According to PET-OMAD-S (machine-learned potential), AlGaIn4P6 (space group P3m1, no. 156) has a volume of 23.7 Å³ per atom.
According to vdW-DF-C09, Pt4S3Se3Te2 (space group Pm) (+4.5% uniaxial strain along [100]) has a density of states within about 0.4 eV of the Fermi level of 0.256 states/eV per atom, an energy relative to the unstrained cell of 3.767 meV/atom and a uniaxial stress, positive in tension of 1.270 GPa.
At the LDA level, TiCl4 (space group P2/c, no. 13) shows a volume of 22.6 Å³ per atom. As measured, TiCl4 (P21/c) has a volume of 29.62 Å³/atom (150 K, diffraction).
According to LDA, tetragonal perovskite TiPbO3 (+2% biaxial strain in the (110) plane) has a computed smallest direct gap of 2.764 eV.
At the PBEsol level, FeCaO2 (space group P4/mmm, no. 123) (remark: doubtful: it includes the strain energy of another functional's geometry) shows a formation energy of -2.10 eV per atom.
According to PBE, BaLiAs (space group P-6m2, no. 187) (-1.2% biaxial strain in the (0001) plane) (remark: without LO-TO splitting) has a highest zone-center phonon of 356 cm⁻¹.
At the PBE level, AlIn2Sc3N6 (space group C2/m, no. 12) shows a lattice constant a of 13.83 Å, a lattice constant b of 3.217 Å, a lattice constant c of 6.365 Å, a density of 5.701 g/cm³, a mean distance to the nearest neighbour of 2.187 Å and a β of the conventional cell of 102.0 °.
At the PBE level, 2H-Si0.5Ge0.5 (remark: without LO-TO splitting) shows a highest zone-center phonon of 396 cm⁻¹. As measured, Si0.5Ge0.5 (diamond-type random alloy, Fd-3m) has a highest zone-centre phonon of 490 cm⁻¹ (film, 300 K, Raman scattering).
According to PET-OMAD-S (machine-learned potential), Si-II (+2% biaxial strain in the (001) plane, other dimensions held) (remark: without LO-TO splitting) has a highest zone-center phonon of 301 cm⁻¹. When unstrained Si (diamond, Fd-3m) is measured, the highest zone-centre phonon is 521 cm⁻¹ (Raman scattering).
According to rev-vdW-DF2, W2Ti2STe7 (space group Cm) has a density of 7.590 g/cm³, a mean distance to the nearest neighbour of 2.668 Å, a lattice constant a of 28.31 Å, a lattice constant b of 3.526 Å, a lattice constant c of 6.240 Å and a β of the conventional cell of 102.7 °.
According to HSE06, SnPbS2 (space group Cm, no. 8) (remark: doubtful: the step to a band edge, which was taken from another method's bands, may not hold here) has a computed smallest direct gap of 0.387 eV.
According to PET-MAD-S 1.6 (machine-learned potential), Ni4B3 (space group Pnma, no. 62) (-1% biaxial strain in the (001) plane) has a volume of 8.1 Å³ per atom. In the lab, unstrained Ni4B3 (Pnma) shows a volume of 8.36 Å³/atom (diffraction).
According to PBE, W2Se3Te (space group P-3m1) (+5.4% shear strain between [1-100] and [11-20]) has a computed smallest direct gap of 1.249 eV.
At the MACE-MPA-0 (machine-learned potential) level, ScLiO2 (space group P-6m2, no. 187) (remark: without LO-TO splitting) shows a highest zone-center phonon of 460 cm⁻¹.
According to PBE, MgMn2O4 (space group Fddd) has a volume of 11.2 Å³ per atom. As measured, MgMn2O4 (I41/amd) has a volume of 10.88 Å³/atom (diffraction).
According to MACE-MPA-0 (machine-learned potential), LiMg2Hg (space group Fm-3m) has a formation energy of -0.25 eV per atom.
At the PW91 level, LaYO3 (space group C2/m) (-2% biaxial strain in the (001) plane) shows a hole mass (harmonic mean over directions) of 1.868 m_e.
At the PBE level, LiC (space group Immm, no. 71) (+3% uniaxial strain along [001], other dimensions held) shows a computed smallest direct gap of 3.515 eV.
According to PBE+D2, Al2InN3 (space group P-3m1, no. 164) has a volume of 11.9 Å³ per atom.
At the PET-OMat-S (machine-learned potential) level, LiCo3Fe3Ge4 (space group R3m) shows a formation energy of -0.18 eV per atom.
According to r2SCAN+D3(BJ), P4S5 (space group P21/m) (+3.6% shear strain between [100] and [010]) (remark: doubtful) has a hole mass (harmonic mean over directions) of 1.440 m_e.
According to PET-MAD-S 1.6+D3(BJ) (machine-learned potential), ordered WSe1.75Te0.25 (space group P3m1, no. 156) (-3.6% biaxial strain in the (0001) plane, other dimensions held) has an energy relative to the unstrained cell of 39.99 meV/atom and a mean in-plane stress, positive in tension of -8.882 GPa.
According to r2SCAN, ZnSiO3 (space group Pmn2_1, no. 31) (remark: without LO-TO splitting) has a highest zone-center phonon of 1252 cm⁻¹.
According to MACE-MPA-0 (machine-learned potential), Pb3Si5 (space group Pmm2, no. 25) (-1% uniaxial strain along [100]) (remark: doubtful: it relaxed to a cell whose proportions differ from the given one's by over 8%) has an energy relative to the unstrained cell of 0.344 meV/atom and a uniaxial stress, positive in tension of -0.407 GPa.
According to PBEsol, PbCsBr2Cl (space group P4/mmm, no. 123) has a computed band gap of 1.25 eV. As measured, PbCsBr2Cl (phase not stated) has a band gap of 2.57 eV (polycrystal).
At the r2SCAN level, Na2SnMoO6 (space group R-3) shows a hole mass (harmonic mean over directions) of 3.076 m_e.
According to PBE, AgBr (space group Fm-3m, no. 225) has a volume of 25.3 Å³ per atom. In experiments on it, the volume is 24.07 Å³/atom (diffraction).
At the GFN1-xTB (tight binding) level, SiC (space group P-6m2, no. 187) shows a density of states within about 0.2 eV of the Fermi level of 0.404 states/eV per atom, a mean Fermi velocity of 5.701 10⁵ m/s and an energy relative to the P3m1 structure of 1355 meV/atom.
According to PBE, Ta4Nb4As3P5 (space group Pm) (-0.8% uniaxial strain along [100]) has a longest distance from Ta to its first shell of neighbours of 2.631 Å and a mean transverse strain of 0.264 %.
At the PBEsol level, HgZnMgTe3 (space group Imm2, no. 44) shows a hole mass (harmonic mean over directions) of 0.178 m_e.
According to PBE, Ta5Ti3C4 (space group P3m1, no. 156) (remark: doubtful: it includes the strain energy of another functional's geometry) has a formation energy of -0.56 eV per atom.
According to PBEsol, Mn3SeO6 (space group R3) (on the lattice of Mn3WO6) has a mean distance to the nearest neighbour of 1.906 Å and a mean distance from the Se site to its 6 nearest neighbours of 2.061 Å.